KBe2BO3F2 (R-3c): theory against experiment

### Lattice constant a
| source | value | notes |
|---|---|---|
| experiment | 4.42 Å | 291 K, diffraction |
| r²SCAN | 4.43 Å | calculated |
| GGA-PBEsol | 4.431 Å | calculated |

### Volume
| source | value | notes |
|---|---|---|
| experiment | 11.77 Å³/atom | 298 K, diffraction |
| MACE-MPA-0 (machine-learned potential) | 12.78 Å³/atom | calculated |
| GGA-PBEsol | 11.85 Å³/atom | calculated |
| SevenNet-l3i5+D3(BJ) (machine-learned potential) | 11.81 Å³/atom | calculated |
| SevenNet-0 (machine-learned potential) | 12.3 Å³/atom | calculated |
| PBE+D3 | 12.05 Å³/atom | calculated |
| r2SCAN+rVV10 | 11.19 Å³/atom | calculated |
| PET-OMat-S (machine-learned potential) | 12.47 Å³/atom | calculated |
| r²SCAN | 11.6 Å³/atom | calculated |

### Bulk modulus
| source | value | notes |
|---|---|---|
| experiment | 31 GPa | synchrotron powder XRD to 10.2 GPa |
| r²SCAN | 53.8 GPa | calculated |
| r2SCAN+rVV10 | 55 GPa | calculated |